Computed values

GdNbSiN4 in Pna2_1 was studied in r2SCAN+rVV10, where its V/N equals 13.1 Å³ per atom. BiAuSc2O6 in Imma was studied in r2SCAN+rVV10, where its V/N equals 13.1 Å³ per atom. MoNi2Cu in Fm-3m was studied in r2SCAN, where its V/N equals 12.0 Å³ per atom. InZrSbO6 in P-31c was studied in r2SCAN+rVV10, where its V/N equals 12.2 Å³ per atom. Within r2SCAN+rVV10, RuIrO5 in P4_2/mnm is found to have a V/N of 11.1 Å³ per atom. Within r2SCAN+rVV10, In2AsN in P21 is found to have a V/N of 21.6 Å³ per atom. Within r2SCAN, Al3Si in P2/c is found to have a V/N of 17.4 Å³ per atom. ZnAl2GeSe6 in P-31m was studied in r2SCAN+rVV10, where its V/N equals 21.3 Å³ per atom. Experimentally, Cu2O(SO4) (C2/m) has a volume of 11.94 Å³/atom (diffraction). Cu2O(SO4) in C2/c was studied in HSE06, where its V/N equals 10.9 Å³ per atom. Y2TaTe5 in P-1 was studied in r2SCAN+rVV10, where its V/N equals 32.4 Å³ per atom. Within r2SCAN, Y4Mn3Al5 in P-6m2 is found to have a V/N of 20.2 Å³ per atom. Li2BeO2 in P42/nmc was studied in r2SCAN, where its V/N equals 7.4 Å³ per atom. Mo2CoSn in Pnma was studied in r2SCAN, where its V/N equals 16.2 Å³ per atom. Within r2SCAN, CaMn3Ge in P6/mmm is found to have a V/N of 20.8 Å³ per atom. Cd4BeO5 in P-42_1m was studied in r2SCAN, where its V/N equals 11.9 Å³ per atom. Within PBEsol, NaSrAuHgAs2 in Pmma is found to have a V/N of 24.4 Å³ per atom. WGaSi in Cmce was studied in r2SCAN, where its V/N equals 15.2 Å³ per atom. Within r2SCAN, YAl3S6 in Ibam is found to have a V/N of 24.6 Å³ per atom. Within r2SCAN, GeMoO4 in P-42_1m is found to have a V/N of 10.3 Å³ per atom. Within r2SCAN, YIn3N4 in P3m1 is found to have a V/N of 15.5 Å³ per atom. Cu4CrSe5 in P4/mmm was studied in r2SCAN+rVV10, where its V/N equals 17.9 Å³ per atom. ReRuOsIr in Amm2 was studied in r2SCAN, where its V/N equals 14.0 Å³ per atom. Li4Pm2TlIn in P4/mmm was studied in r2SCAN+rVV10, where its V/N equals 20.6 Å³ per atom. ErZrSbO5 in P4mm was studied in r2SCAN+rVV10, where its V/N equals 16.5 Å³ per atom. CoNi3Sn4 in P-3m1 was studied in r2SCAN, where its V/N equals 16.9 Å³ per atom. YBiIrSe5 in C2/m was studied in r2SCAN+rVV10, where its V/N equals 23.7 Å³ per atom. Within r2SCAN+rVV10, BiAuO(SO4) in P2_1/c is found to have a V/N of 14.2 Å³ per atom. Within r2SCAN+U, TiRuO4 in P-421m is found to have a V/N of 10.6 Å³ per atom. Within r2SCAN, Ti3B2C2 in R-3m is found to have a V/N of 9.5 Å³ per atom. Within r2SCAN, BaMo2O7 in P2_1/c is found to have a V/N of 14.3 Å³ per atom. Within r2SCAN, CaMn2GeN4 in Cmmm is found to have a V/N of 10.3 Å³ per atom. InTiO in P1 was studied in r2SCAN, where its V/N equals 15.9 Å³ per atom.